First-principles data

## Na<sub>6</sub>CSe [P-6m2], at the lattice parameters of Na<sub>6</sub>CTe
PBEsol results
density of states within about 0.2 eV of the Fermi level: 0.251 states/eV per atom

## SnSeTe, isolated sheet
MACE-MPA-0 (machine-learned potential) results
lowest optical phonon at the zone centre (negative if imaginary): 93.99 cm⁻¹

## marcasite-type RuAs<sub>2</sub>
RPBE results
volume: 17.5 Å³ per atom
experiment: volume = 16.61 Å³/atom (diffraction)

## monoclinic HfO<sub>2</sub> [P2<sub>1</sub>/c]
PBE results
volume: 11.8 Å³ per atom
experiment: volume = 11.53 Å³/atom (diffraction)

## Sb<sub>4</sub>SeTe<sub>5</sub> [R-3m], (001) in-plane biaxial strain of -0.75%
PET-OMat-S+D3(BJ) (machine-learned potential) results
energy relative to the unstrained cell: 0.033 meV/atom
mean in-plane stress, positive in tension: -0.073 GPa

## Tm2FeC4 [Ibam]
PBE results
volume: 12.4 Å³ per atom

## hexagonal ZnS, (0001) in-plane biaxial strain of -2.4%
PBEsol results
volume: 18.6 Å³ per atom
experiment: unstrained ZnS (P63mc): volume = 19.81 Å³/atom (diffraction)

## TiTa5Pt6 [P2/m], at 12 GPa
PBEsol results
theoretical band gap: 0.00 eV

## NbWMoS6, sheet
vdW-DF-C09 results
work function: 5.88 eV

## B2 AuLi
PET-OMat-S (machine-learned potential) results
elastic constant C11: 29.69 GPa
elastic constant C12: 64.52 GPa
elastic constant C44: 37.46 GPa

## Heusler VCo<sub>2</sub>Sn
PBE results
volume: 13.6 Å³ per atom
experiment: volume = 13.46 Å³/atom (diffraction)

## FeCo [Pm-3m]
LDA (VWN) results
net magnetic moment: 2.17 μB per atom
experiment: saturation moment per atom = 2.5 μB (0 K)

## alpha-quartz-type CO<sub>2</sub>, external pressure of 5 GPa
HSE06@PBE results
theoretical smallest direct gap: 8.904 eV

## TaNbN2 [Pmm2]
PBE results
density of states within about 0.4 eV of the Fermi level: 0.087 states/eV per atom

## Fe<sub>3</sub>PtNi<sub>4</sub> [R-3m], (0001) in-plane biaxial strain of +2.25%
PBEsol results
net magnetic moment: 1.38 μB per atom

## Ba<sub>3</sub>MgNb<sub>2</sub>O<sub>9</sub> [P-3m1], external pressure of 5 GPa
PBEsol results
theoretical smallest direct gap: 3.058 eV

## MgAgN [Pnma], uniaxially strained by +1.6% along [100]
PBE results
density of states within about 0.4 eV of the Fermi level: 0.169 states/eV per atom

## MnCoNiF<sub>6</sub> [P4<sub>2</sub>nm]
PBE+U results
formation energy: -2.56 eV per atom

## Al2PAs [P3m1]
PBE results
density: 2.994 g/cm³
mean distance to the nearest neighbour: 2.412 Å
lattice constant a: 3.964 Å
lattice constant c: 6.514 Å
mean distance from the Al site to its 4 nearest neighbours: 2.433 Å

## MnFeIn<sub>4</sub>O<sub>8</sub> [F-43m], (001) in-plane biaxial strain of +2%
AM05 results
remark: not the ground state
net magnetic moment: 0.65 μB per atom

## Zr<sub>2</sub>P<sub>2</sub>S [P6<sub>3</sub>/mmc]
PET-MAD-S 1.6 (machine-learned potential) results
remark: doubtful: it relaxed to a cell whose proportions differ from the given one's by over 8%
volume: 21.3 Å³ per atom

## CuS [P4<sub>2</sub>/mmc]
PBEsol results
density of states within about 0.2 eV of the Fermi level: 0.382 states/eV per atom
mean Fermi velocity: 6.384 10⁵ m/s

## InLiS [Pma2]
rVV10 results
volume: 22.1 Å³ per atom

## InGaPAs [P3m1], (0001) in-plane biaxial strain of -0.8%
PBEsol results
volume: 23.7 Å³ per atom

## LaAlO<sub>3</sub> [I4/mcm]
GW (G₀W₀@PBE) results
theoretical band gap: 4.84 eV
experiment: LaAlO3 (amorphous): band gap = 5.6 eV

## WCoGe<sub>2</sub>Si<sub>2</sub> [P4/mmm]
PBEsol results
density: 9.188 g/cm³
mean distance to the nearest neighbour: 2.506 Å
lattice constant a: 3.233 Å
lattice constant c: 7.682 Å
mean distance from the Co site to its 10 nearest neighbours: 2.572 Å

## HfV<sub>3</sub>Si<sub>4</sub> [Pm]
PBEsol results
density of states within about 0.2 eV of the Fermi level: 0.765 states/eV per atom

## RuCoNiAl<sub>6</sub> [P3m1]
MACE-MPA-0 (machine-learned potential) results
elastic constant C44: 35.07 GPa

## YAl<sub>3</sub>N<sub>4</sub> [P3m1]
PBE results
volume: 12.4 Å³ per atom

## In<sub>2</sub>GaAlSe<sub>6</sub> [Cm]
PBEsol results
volume: 24.0 Å³ per atom

## AgIn [R-3m]
PBE results
density of states within about 0.4 eV of the Fermi level: 0.361 states/eV per atom

## WGe<sub>2</sub> [I4/mmm], +1% equibiaxial strain in (100), other strain components zero
PBEsol results
theoretical band gap: 0.00 eV